Simulation summary

## Hf3Mn2Fe [P4/mmm]
vdW-DF2 results
remark: doubtful: it includes the strain energy of another functional's geometry
energy of formation: -0.2 eV/atom

## MgZn₂N₂ [No. 164]
r2SCAN+D3(BJ) results
energy of formation: -0.4 eV/atom

## angelellite (Fe₄As₂O₁₁)
r2SCAN results
remark: not the ground state
energy of formation: -1.5 eV/atom

## PdPtS₄ [No. 43]
r2SCAN results
energy of formation: -0.2 eV/atom

## ScPd [No. 63]
LDA results
remark: doubtful: it includes the strain energy of another functional's geometry
energy of formation: -0.9 eV/atom
experiment: ScPd (Pm-3m): formation enthalpy = -178.6 kJ/mol (powder, direct synthesis calorimetry)

## Y₃ScIr₄ [No. 123]
r2SCAN results
energy of formation: -0.9 eV/atom

## SrMg₂Ag₂Sn₂ [No. 166]
r2SCAN results
energy of formation: -0.4 eV/atom

## Pt₄Pd₄Bi [No. 139]
MS-PBEl results
remark: doubtful: it includes the strain energy of another functional's geometry
energy of formation: -0.1 eV/atom

## ordered CdS₀.₈Se₀.₂ [No. 82]
r2SCAN results
energy of formation: -0.8 eV/atom

## La₂Sb [No. 129]
MACE-MPA-0 (machine-learned potential) results
energy of formation: -0.9 eV/atom
experiment: La2Sb (I4/mmm): formation enthalpy = -293.8 kJ/mol (300 K, direct-reaction isoperibol calorimetry)

## BaMnP₂S₈ [No. 147]
PBEsol results
energy of formation: -0.7 eV/atom

## Ti₂Ge [No. 189]
r2SCAN results
energy of formation: -0.7 eV/atom

## Sr₂SnO₄ [No. 138]
HSE06 results
energy of formation: -2.5 eV/atom

## Sr2BeP2 [Cmc21]
HSE06 results
remark: doubtful: it includes the strain energy of another functional's geometry
energy of formation: -1.0 eV/atom

## Ta3NbV6Si6 [Amm2]
r2SCAN+SOC results
energy of formation: -0.6 eV/atom

## Rb4IrO4 [I4/m]
MACE-MPA-0 (machine-learned potential) results
remark: not the ground state
energy of formation: -1.3 eV/atom

## NaLiZnTe₂ [No. 156]
HSE06 results
energy of formation: -0.9 eV/atom

## BaAg₂SnS₂Se₂ [No. 5]
vdW-DF-C09 results
remark: doubtful: it includes the strain energy of another functional's geometry
energy of formation: -0.8 eV/atom

## Ti₂PdPt [No. 12]
MS2 results
remark: doubtful: it includes the strain energy of another functional's geometry
energy of formation: -0.8 eV/atom

## NiCuAl₃ [No. 160]
LDA results
remark: doubtful: it includes the strain energy of another functional's geometry
energy of formation: -0.2 eV/atom

## Sc₃Sb₂S [No. 164]
r2SCAN results
energy of formation: -1.4 eV/atom

## YAl₂In₃Te₆ [No. 12]
optB86b-vdW results
remark: doubtful: it includes the strain energy of another functional's geometry
energy of formation: -0.5 eV/atom

## MgZn5SSe5 [Pm]
SevenNet-l3i5+D3(BJ) (machine-learned potential) results
energy of formation: -0.8 eV/atom

## ScMo₅ [No. 12]
MACE-MPA-0 (machine-learned potential) results
energy of formation: 0.0 eV/atom